DFT results

| Crystal | Symmetry | Case | experiment | Method | Remark | Result |
|---|---|---|---|---|---|---|
| WC-type HfS | - | - | - | LAK | - | density of states within about 0.2 eV of the Fermi energy 0.056 states/eV per atom |
| alpha-AlNaO2 | No. 166 | (0001)-plane biaxial strain: +2.4% | - | DFT (PBEsol) | - | directionally averaged hole effective mass (harmonic mean) 2.125 m0 |
| LiPtF6 | R-3 | - | a = 5.024, c = 13.623 Å | DFT (PBE) | - | cell length c 13.68 angstrom; crystallographic density D_x 4.958 g/cm3; ⟨d_NN⟩ 1.938 angstrom; min. Li–1NN distance 2.046 angstrom; longest Li–neighbour distance in the first coordination sphere 2.046 angstrom |
| cubic Mg2Sn | - | pressure: 1 GPa | - | DFT-LDA | - | minimum optical phonon frequency ω_min at the Γ point (imaginary modes negative) 203.4 cm-1 |
| O3PbPt2 | No. 65 | - | - | DFT (PBEsol) | - | average volume per atom 15.1 Å^3/atom |
| PdCoGeSi | Pm | - | - | DFT (PBEsol) | - | crystallographic density D_x 8.133 g/cm3; ⟨d_NN⟩ 2.336 angstrom; a-axis length 5.417 angstrom; lattice constant b 3.309 angstrom; cell length c 6.062 angstrom; β (conventional cell) 90.43 degrees |
| CoCu2Ni3Sn6 | No. 164 | - | - | DFT (PBE) | - | E_f -0.05 eV atom⁻¹ |
| CaIPZn | No. 160 | - | - | PET-MAD-S 1.6+D3(BJ) (machine-learned potential) | doubtful: it relaxed to a cell whose proportions differ from the given one's by over 8% | single-crystal elastic constant C44 1.09 GPa |
| Co10Fe3Pt | No. 156 | - | - | DFT (PBEsol) | - | computed bandgap 0.00 eV |
| ordered GaSe0.25S0.75 | No. 156 | (0001)-plane biaxial strain: -2.4% | - | DFT-LDA | - | average volume per atom 20.8 Å^3/atom |
| ordered Ga0.5Al0.5P | No. 31 | - | - | DFT (PBEsol) | - | minimum optical phonon frequency ω_min at the Γ point (imaginary modes negative) 94.06 cm-1; mean electronic dielectric constant ε_∞ 9.396; mean long-wavelength refractive index 3.065 |
| orthorhombic CrO3Y | - | - | - | AM05 | not the ground state; doubtful: it includes the strain energy of another functional's geometry | E_f -2.84 eV atom⁻¹ |
| HgMg2STe2 | No. 156 | - | - | RPBE | - | E_f -0.66 eV atom⁻¹ |
| NaLaTa2O6 | P4/mmm | -1% biaxial strain in the (110) plane | - | DFT (PBEsol) | - | average volume per atom 12.7 Å^3/atom |
| GaGeS4Sc | No. 160 | in the unit cell of GeScSbS4 | - | rVV10 | - | density of states within about 0.2 eV of the Fermi energy 0.223 states/eV per atom |
| η-AuSn4 | No. 68 | (010)-plane biaxial strain: +1.5% | - | DFT (r2SCAN) | - | longest Sn–neighbour distance in the first coordination sphere 3.074 angstrom; (010) out-of-plane strain -1.947 % |
| FeNi6Pt | No. 123 | - | - | DFT (PBEsol) | - | average volume per atom 11.1 Å^3/atom |
| ordered Ga1.5Al0.5O3 | No. 8 | pressure: 12 GPa | Ga1.5Al0.5O3 (alloy, monoclinic beta, C2/m): band gap = 5.15 eV (film, XPS energy loss onset) | PBE0@PBE | - | computed minimum direct band gap 5.753 eV |
| Cs3Ag3Bi2 | P-6m2 | - | - | DFT (r2SCAN) | - | computed bandgap 0.00 eV |
| Ag10LaNa | No. 191 | - | - | DFT (PBE) | - | density of states within about 0.4 eV of the Fermi energy 0.406 states/eV per atom |
| Cl4Cs6O | No. 167 | under uniaxial strain of +2% in the [0001] direction | - | HSE06@PBE | - | computed bandgap 3.71 eV |
| Zr3Mo3Si2 | R32 | -2% biaxial strain in the (0001) plane | - | PET-OMAD-S (machine-learned potential) | - | energy difference ΔE with respect to the unstrained lattice 12.53 meV atom⁻¹; direction-averaged in-plane stress σ_ip (positive for tension) -6.223 GPa |
| SnWO5 | Pmn21 | - | - | DFT (PBE) | without LO-TO splitting | highest optical phonon frequency at Γ 948 cm-1 |
| ordered Sn0.5Si0.5O2 | No. 187 | in the unit cell of GeSiO4 | - | DFT (r2SCAN) | doubtful | directionally averaged hole effective mass (harmonic mean) 6.735 m0 |